First-principles data

* RbB2C6 in Amm2: PW91 (remark: doubtful: it includes the strain energy of another functional's geometry) ΔH<sub>f</sub> -0.10 eV atom⁻¹
* Li2CdSnS4 in I-42m: DFT-r2SCAN V/N 22.7 A^3/atom; vs observed: Li2CdSnS4 (Pmn21): volume 22.48 Å³/atom (296 K, diffraction)
* SrCaRu2O6 in I-42m, +3% uniaxial strain along [110]: DFT-PBEsol V/N 11.6 A^3/atom
* PtNiGeSi in Pm: DFT-PBE D(E) averaged from about 0.2 eV below to about 0.2 eV above E<sub>F</sub> 0.250 states/eV per atom
* ordered CsCl<sub>0.5</sub>Br<sub>0.5</sub> in P4/mmm, (001) biaxial strain, ε<sub>∥</sub> = +3.6%, ε<sub>⊥</sub> = 0: DFT-PBEsol lowest Γ-point phonon frequency excluding acoustic modes (imaginary reported as negative) 27.74 1/cm
* ordered PbS<sub>0.5</sub>Se<sub>0.5</sub> in P2<sub>1</sub>/m, +1.2% uniaxial strain parallel to [001]: DFT-PBE cell parameter a 10.56 Å, unit-cell edge length b 4.306 Å, lattice parameter c 10.71 Å, mass density 7.610 g cm⁻³, nearest-neighbor distance averaged over all atoms 3.031 Å, shortest center-to-vertex distance in the Pb coordination polyhedron 2.998 Å
* GeSiS4 in I-4, +1.2% uniaxial strain along [110]: DFT-PBE computed electronic band gap 2.37 eV
* LiAuReCl<sub>6</sub> in R3: DFT (LDA) computed electronic band gap 0.00 eV